Calculated properties

Formula, Case, Method, Volume [Å³/atom], experimental value
B1 ZnO, [110] axis strained uniaxially by -1%, rigid-ion Morse (force field), 9.0, "unstrained ZnO (P63mc): volume 11.90 Å³/atom (293 K, diffraction)"